Q: What does GGA-PBEsol give for La2S3 (R-3)?
A: The atomic volume is 30.5 Å³/atom.
Experimentally, La2S3 (Pnma) has a volume of 25.78 Å³/atom (diffraction).

Task: estimate the GGA-PBEsol result for PdLa2Si (Amm2).
Answer: atomic volume 24.8 Å³/atom

Q: What does r²SCAN give for SnCa3Se4 (P4/mmm)?
A: The atomic volume is 26.6 Å³/atom.

Task: estimate the HSE result for ordered Sn0.5Ge0.5 (Cm).
Answer: atomic volume 28.7 Å³/atom

Q: What does PET-OMat-S (machine-learned potential) give for Al2CuPt2 (P3m1)?
A: The atomic volume is 16.0 Å³/atom.

Task: estimate the r2SCAN+rVV10 result for MoHf3C2Si2 (P3m1).
Answer: atomic volume 14.6 Å³/atom

Q: What does rev-vdW-DF2 give for TaZr3C2N2 (R-3m) ((0001) in-plane biaxial strain of +3%)?
A: The atomic volume is 12.4 Å³/atom.

Task: estimate the DFT-LDA result for chalcopyrite CdGeP2.
Answer: atomic volume 21.6 Å³/atom
Experiment gives it a volume of 22.15 Å³/atom (diffraction).

Task: estimate the r2SCAN+rVV10 result for TiCoSi (P4/nmm).
Answer: atomic volume 13.1 Å³/atom

Task: estimate the PET-OMAD-S (machine-learned potential) result for ordered Mg0.5Hg0.5Te (I-42d) (at a pressure of 1 GPa).
Answer: atomic volume 33.1 Å³/atom

Q: What does GGA-PBEsol give for Sc6Sn2SiTe3 (C2/m) (at 0.5 GPa)?
A: The atomic volume is 23.6 Å³/atom.

Q: What does r²SCAN give for In2ScYN4 (C2/m)?
A: The atomic volume is 12.8 Å³/atom.